Computed values

V4GaPb [P4/mmm] / r²SCAN / volume: 15 Å³/atom
stannite CuZn2GaSe4 [I-42m] / PET-OMAD-S (machine-learned potential) / volume: 22 Å³/atom
tetragonal zircon bismuth vanadate, uniaxial strain ε = +1.6% along [100] / PBEsol / volume: 14 Å³/atom; vs experimental value: unstrained BiVO4 (I41/amd): volume 14.63 Å³/atom (diffraction)
Zr<sub>6</sub>C<sub>5</sub> [C2/m, No. 12] / MACE-MPA-0 (machine-learned potential) / volume: 14 Å³/atom